Crystal	Symmetry	System	Method	Average volume per atom [Å3/atom]	measured
RuWNbC₃	Cm	-	DFT (PBEsol)	10.3	-
Al₃CuRu₂	Amm2	-	r²SCAN+D3(BJ)-ATM	13.4	-
face-centered cubic Pd	-	-	DFT-LDA	14.2	volume = 14.75 Å³/atom (diffraction)
Sr₂CsSbO	P4/mmm	-	r2SCAN meta-GGA	30.7	-
MoTi	I4/mmm	-	HISS	15.8	-
Na3AsS4	I-43m	-	r²SCANh	21.7	-
CuAu-ordered Ga₂AsP	-	1/1 SL	GFN1-xTB (tight binding)	23.2	-
NbTiC	P4/nmm	-	optB86b-vdW	13.6	-